Computed values

compound  space group  experiment  theory  result
Mg13Ir3  R-3c, No. 167  volume = 19.68 Å³/atom (diffraction)  r2SCAN  volume per atom 19.4 A^3/atom
HfVSi  P4/nmm, No. 129  -  r²SCAN, harmonic  r2SCAN frequency of the lowest optical mode at Γ (negative values denote imaginary frequencies) 116 cm⁻¹; max. phonon frequency at q = 0 (r2SCAN, without NAC) 395 cm⁻¹; DFT (r2SCAN) frequency of the lowest-lying period-doubling lattice mode (imaginary taken as negative) 79 cm⁻¹; most negative vibrational frequency with the r2SCAN meta-GGA (0 if all frequencies are real) 0 cm⁻¹; ω_max (r2SCAN) 396 cm⁻¹; average phonon frequency (r2SCAN) 245 cm⁻¹
Hf3SnO8(1-11) slab  P1, No. 1  -  r2SCAN  surface energy γ 1.48 J/m²
MgMn6O12  Cc, No. 9  -  r2SCAN  net spin moment 0.00 Bohr magnetons per atom